Calculated properties

CaIrO3 (Cmcm, orthorhombic) / SCAN / spin moment per Ir atom 0.40 Bohr magnetons
CsCl-type YIr / revTPSS / spin moment per Ir atom 0.00 Bohr magnetons
cubic perovskite BaIrO3 / MS2 / spin moment per Ir atom 0.00 Bohr magnetons
HoIr (Pm-3m, cubic) / vdW-DF2 (remark: 4f moments left out) / spin moment per Ir atom 0.00 Bohr magnetons
B2 ZrIr / revPBE+D3 / spin moment per Ir atom 0.00 Bohr magnetons
IrO2 (P42/mnm, tetragonal) / BLYP / spin moment per Ir atom 0.00 Bohr magnetons
B2 LuIr / optB88-vdW / spin moment per Ir atom 0.00 Bohr magnetons
α-Li2IrO3 / DFT-PBE / spin moment per Ir atom 0.00 Bohr magnetons; vs measured: ordered moment = 0.4 μB (for Ir, 5.9 K, neutron powder diffraction)